Computed values

r2SCANh predicts that Cd3TeS2 (Cm) has a calculated largest gap near E_F of 2.039 eV and a calculated energy separation between the highest filled and lowest empty states of 2.039 eV.

r2SCAN+D3(BJ)-ATM predicts that MgZnSi2N4 (No. 7) has a calculated largest gap near E_F of 4.111 eV and a calculated energy separation between the highest filled and lowest empty states of 4.111 eV.

PBE0@PBE predicts that wurtzite BN has a calculated largest gap near E_F of 7.263 eV and a calculated energy separation between the highest filled and lowest empty states of 7.263 eV. As measured, BN (hexagonal, P63/mmc) has a band gap of 6.4 eV (approximate).

DFT (r2SCAN) gives W2Mo2Se7Te (No. 8) a calculated largest gap near E_F of 0.997 eV and a calculated energy separation between the highest filled and lowest empty states of 0.997 eV.

DFT (PBEsol) gives Si5Ge3 (No. 215) a calculated largest gap near E_F of 0.388 eV and a calculated energy separation between the highest filled and lowest empty states of 0.388 eV.

hybrid DFT (HSE06) gives MgCd2Zn3O6 (Cm) a calculated largest gap near E_F of 2.047 eV and a calculated energy separation between the highest filled and lowest empty states of 2.047 eV.

hybrid DFT (HSE06) gives a Ru-for-vanadium substitution in Mn2V2O7 (No. 12) (1 of 6 replaced) a calculated largest gap near E_F of 0.421 eV, a calculated energy separation between the highest filled and lowest empty states of 0.421 eV, a net spin magnetization integrated over the cell of 29 μB and a largest on-site spin moment of 3.959 μB. Measurements on undoped Mn2V2O7 (beta, monoclinic thortveitite-like, C2/m) find a band gap of 1.75 eV (powder, UV-vis diffuse reflectance).

HSEsol gives a N-for-O substitution in β-cristobalite SiO2 (No. 122) (1 of 16 replaced) a calculated largest gap near E_F of 3.573 eV, a calculated energy separation between the highest filled and lowest empty states of 2.833 eV, a net spin magnetization integrated over the cell of 1 μB and a largest on-site spin moment of 0.550 μB. Experiment gives undoped SiO2 (phase not stated) a band gap of 9.0 eV (indirect).